BaGdCuSe3 (Cmcm): calculated and measured properties

Band gap: calculated: DFT-PBE 1.08 eV; r2SCAN+rVV10 1.24 eV; DFT-HSE06 1.77 eV | expt.: 1.96 eV (optical gap, at an unstated temperature, by diffuse reflectance)
Volume: calculated: DFT-PBE 26.62 Å³/atom; r2SCAN+rVV10 25.8 Å³/atom; PBE+U 26.72 Å³/atom | expt.: 25.84 Å³/atom (153 K, diffraction)